Simulation summary

When the (1 0 0) facet of ordered Hf0.5Ti0.5O2 (P21) (t_film = 14.8 Å) is calculated with HSE06 hybrid DFT, the calculated band-gap energy is 3.82 eV. As measured, Hf0.5Ti0.5O2 (orthorhombic, Pbcn) has an optical gap of 3.42 eV (film, annealed, indirect allowed transition, XPS Hf:Ti 0.38:0.62, optical absorption).

We ran DFT (PBE) on the (11-20) facet of rhombohedral silver antimony ditelluride (t_film = 4.3 Å) and found that its calculated band-gap energy is 0.66 eV. Measurements on bulk AgSbTe2 (rocksalt, Fm-3m) find a band gap of 0.01 eV.

When beta-HgS (F-43m) is calculated with HSE06 hybrid DFT, the calculated band-gap energy is 0.46 eV. As measured, HgS (F-43m) has an optical gap of 0.54 eV (film, absorption edge from transmission and reflection).

We ran HSE06 hybrid DFT on Cd2MgTe4Zn (P-42m) and found that its calculated band-gap energy is 2.08 eV.

We ran GLLB-SC on a sheet of AgNO2 (Imm2) (1 layer) and found that its calculated band-gap energy is 2.51 eV.

When Ga4In2S5Se (Cm) is calculated with PBE+D3(BJ), the calculated band-gap energy is 0.95 eV.

When a 2D sheet of TaS2 (tantalum(IV) sulfide) (R-3m) (5 monolayers) is calculated with DFT-LDA, the calculated band-gap energy is 0.00 eV.

We ran DFT (PBE) on the (0 0 1) facet of beta-NOTa (P21/c) (t_film = 7.6 Å) and found that its calculated band-gap energy is 1.87 eV. In the lab, bulk NOTa (P21/c) shows a band gap of 2.5 eV (approximate value).

We ran DFT (PBE) on the (11-20) facet of Al3As2Sb (P3m1) (t_film = 6.3 Å) and found that its calculated band-gap energy is 0.17 eV.

When a sheet of TlI (Cmcm) (2 layers) is calculated with HSE06@PBE, the calculated band-gap energy is 2.88 eV. Experiment gives bulk TlI (Cmcm) a band gap of 2.79 eV.

When ordered Ga0.5In0.5Sb (P3m1) is calculated with HSEsol, the calculated band-gap energy is 0.00 eV. As measured, Ga0.5In0.5Sb (alloy, F-43m) has a band gap of 0.34 eV.

When AlIn7P6As2 (C2) is calculated with HSEsol, the calculated band-gap energy is 1.12 eV.